DFT results

Within MACE-MPA-0 (machine-learned potential), orthorhombic Li2 Mn1 Nb1 O4 (Imma) (biaxially strained by +0.75% in the (010) plane) is found to have a volume of 10.6 Å³ per atom.
tetragonal C1 N1 V1 Zr1 (P4/mmm) was studied in PBE (remark: doubtful), where its energy of formation equals -0.87 eV per atom.
tetragonal CaTiO3 perovskite (under uniaxial strain of -2% in the [110] direction) was studied in PBE, where its volume equals 11.3 Å³ per atom. In the lab, unstrained CaTiO3 (I4/mcm) shows a volume of 11.76 Å³/atom (298 K, diffraction).
tetragonal Co1 Fe3 Pt1 (P4mm) was studied in PBEsol, where its volume equals 12.0 Å³ per atom.
Within PET-OMAD-S (machine-learned potential), rhombohedral ordered CdS0.5Te0.5 (R-3m) is found to have a bulk modulus of 64 GPa.
Within PBEsol, Cs2SnCdCl6 (P4/mmm) (remark: without LO-TO splitting) is found to have a top optical phonon of 247 cm⁻¹.
A 2D sheet of Te2 Zr1 (in-plane strain: -1.5%, biaxial) was studied in PBEsol (remark: without LO-TO splitting), where its top optical phonon equals 222 cm⁻¹.
monoclinic Ge4 S1 Se2 Te1 (Pm) was studied in r2SCAN+rVV10, where its theoretical band gap equals 0.89 eV.